DFT results

compound	space group	system	functional	remark	calculated band gap [eV]	observed
AlScN2	R3m	-	HSE06	-	4.20	-
HfTaSi2P2	P4mm	in the TaNbSi2P2 lattice	LDA (VWN)	-	0.00	-
Ti3Au	P4/mmm	+1% biaxial strain in the (001) plane	HSE06	-	0.00	unstrained Ti3Au (A15, Pm-3n): band gap = 0 eV (a metal, no gap)
Sc3Se2S2	C2/m	(001) plane strained biaxially by +3%, remaining dimensions unchanged	vdW-DF-C09	-	0.00	-
GaLa2Si	Pmc21	-	HSE06	-	0.00	-
Pb2MgSSe2	Imm2	+0.75% uniaxial strain along [100]	M11	-	5.34	-
ZnMgS2	Pmc21	-	evGW0@r²SCAN	-	4.63	-
W5Al	Cmmm	-	LDA	-	0.00	-
YSbO2S	P3m1	-	RS-DDH	-	2.77	-
Ge5C3	R3m	on the lattice of Si5C3	mBEEF	-	0.00	-
AlB2-type Zn2Sc	-	-2% biaxial strain parallel to (0001)	LDA	-	0.00	-
Ni2RuW	I4/mmm	-	HSE06	-	0.00	-
CdSbS2Br	C2/m	-	HSE06	-	2.30	-
HgPb2I4	C2/m	-	vdW-DF-cx	-	2.01	-
SiO2	P-3m1	-	B3PW91	-	8.72	SiO2 (phase not stated): band gap = 9.0 eV (indirect)
Al3GaSb4	P-4m2	-	SCAN	-	0.97	-
MoS3	Pbcn	-	HSE06	doubtful: it relaxed to a cell whose proportions differ from the given one's by over 8%	2.08	-
CdI2-type TiTe2	-	+4.5% [1-100]/[0001] shear strain	HSE06+D3(BJ)	-	0.00	unstrained TiTe2 (P-3m1): band gap = 0 eV (metallic, no gap)
FeSc2Mg3	P4/mmm	-	r²SCAN-L	-	0.00	-
InSc2N3	Immm	+0.8% biaxial strain parallel to (010)	TASK	-	2.00	-
AlN	R3m	-0.8% uniaxial strain parallel to [0001]	r²SCAN	-	4.43	unstrained AlN (2H, P63mc): band gap = 6.2 eV (300 K)
MgGeSb2	I-42d	at 1.5 GPa	PBEsol+D3(BJ)	-	0.47	-
Ga2Ag2Te3S	C2	-	HSE06	-	1.37	-
Cu3ScLuLa	I4/mmm	-	PBEsol	-	0.00	-